Calculated properties

compound, symmetry, case, measured, method, remark, result
InAlBi2, R-3m, uniaxial [0001] strain of +1.5%, -, GGA-PBE, -, unit-cell edge length a 4.236 Å; lattice parameter c 22.63 Å; theoretical density 7.931 g/cm^3; mean NN distance 3.022 Å; shortest bond length from Al to its first coordination sphere 2.951 Å; distance from Al to its farthest first-shell neighbor 2.951 Å
BaSn3O4, Cm, -, -, rev-vdW-DF2, -, "theoretical density 6.258 g/cm^3; mean NN distance 2.186 Å; unit-cell edge length a 5.257 Å; lattice constant b 4.852 Å; lattice parameter c 11.60 Å; ∠(a, c) of the conventional cell 90.96 degrees"
rock-salt KH, -, -, volume = 23.15 Å³/atom (diffraction), PBE+D3(BJ), -, cell volume per atom 22 Å³/atom
MnFe2Ga3O9, Cmcm, -, -, PBE+U, -, magnetic moment 0.0 Bohr magnetons per atom
Nb2CN, P3m1, uniaxial [1-100] strain of +3.6%, -, GGA-PBEsol, -, cell volume per atom 13 Å³/atom
wurtzite SiGe, P63mc, -, -, PW91, -, E_f 0.0 eV/atom
PtPdS4, -, "2D form, ε_biax = -3% in plane", -, PBE0@PBE, -, calculated energy gap 2.3 eV
MgCaO2, R-3m, "+2% (11-20) biaxial strain, out-of-plane dimension fixed", -, GGA-PBEsol, -, mean NN distance 2.239 Å; shortest bond length from O to its first coordination sphere 2.202 Å; distance from O to its farthest first-shell neighbor 2.359 Å
HfCrN2, Pmm2, -, -, PET-OMat-S (machine-learned potential), -, cell volume per atom 10 Å³/atom
CuSi4, Ccce, -, -, r²SCAN, -, DOS within ~0.4 eV of E_F 0.318 states/eV per atom
SnGe, Pmna, +0.5% isotropic strain within the (001) plane, -, r²SCAN, -, calculated energy gap 0.0 eV
VNb3N4, R-3m, at 15 GPa, -, GGA-PBEsol, -, cell volume per atom 10 Å³/atom
TaWSi4, C2/m, -1.5% uniaxial strain along [100], -, BLYP, -, calculated energy gap 0.0 eV
Ni7Ge2Si2, P3m1, -, -, DFT-LDA, -, E_f -0.4 eV/atom
Ge3Si13, Pm, -, -, GFN1-xTB (tight binding), doubtful, electron effective mass m* 0.31 m0
IrRh2, P-3m1, -2.4% isotropic strain within the (0001) plane, -, PET-MAD-S 1.6 (machine-learned potential), -, cell volume per atom 13 Å³/atom
InGaSSe, -, 2D form, -, GGA-PBE, doubtful, CBM depth below vacuum 4.7 eV
YTaO4, P-4m2, -, YTaO4 (phase not stated): optical gap = 5.2 eV (luminescence excitation spectrum), DFT-LDA, -, calculated energy gap 2.3 eV
InAuSb2, R3m, -, -, RPBE, -, DOS within ~0.2 eV of E_F 0.596 states/eV per atom; average v_F 6.352 10⁵ m/s
Rb2PbO3, Cmcm, -, -, SevenNet-0 (machine-learned potential), -, minimum optical phonon frequency ω_min at the Γ point (imaginary modes negative) -66.98 cm-1
LiAuSb, P4/nmm, -, -, PET-OMAD-S (machine-learned potential), -, ΔE relative to the F-43m configuration 127.4 meV per atom
K2PdPbO4, I-4m2, constrained to the Ag2PdPbO4 lattice, -, LAK, -, calculated energy gap 0.0 eV
Al2GaNP2, P3m1, at 1.5 GPa, -, PET-OMAD-S+D3(BJ) (machine-learned potential), -, cell volume per atom 16 Å³/atom
CaCH2O3Cl, C2/m, +2% isotropic strain within the (001) plane, -, DFT-LDA, -, m_h* (harmonic average over directions) 3.073 m0